monoclinic dicopper tin trisulfide | r2SCAN0 | volume 20.0 Å3/atom [lab value: volume = 20.11 Å³/atom (diffraction)]
HfAu3 [No. 59] | r2SCAN | volume 17.9 Å3/atom
paraelectric cesium dihydrogen phosphate | vdW-DF3-opt2 | volume 14.2 Å3/atom [lab value: volume = 14.67 Å³/atom (diffraction)]
1T-titanium disulfide | r2SCAN | volume 20.2 Å3/atom [lab value: volume = 18.96 Å³/atom (diffraction)]
Fe2Ge3 [No. 116] | r2SCAN+rVV10 | volume 13.8 Å3/atom
YMnO3 [P63cm] | revTPSS | volume 12.4 Å3/atom [lab value: volume = 12.37 Å³/atom (180 K, diffraction)]
rock-salt praseodymium arsenide | PBEsol | volume 27.0 Å3/atom [lab value: volume = 26.96 Å³/atom (diffraction)]
IrSn2 [Fm-3m] | optB86b-vdW | volume 21.8 Å3/atom [lab value: volume = 21.22 Å³/atom (diffraction)]
iseite (Mn2Mo3O8) | PBEsol | volume 11.1 Å3/atom [lab value: volume = 11.50 Å³/atom (diffraction)]
ZrPt [No. 63] | revPBE+D3 | volume 18.4 Å3/atom [lab value: ZrPt (Pm-3m): volume = 18.13 Å³/atom (diffraction)]
sillenite bismuth silicon oxide | vdW-DF3-opt2 | volume 15.7 Å3/atom [lab value: volume = 15.63 Å³/atom (diffraction)]
ScSI [No. 59] | r2SCAN0 | volume 31.0 Å3/atom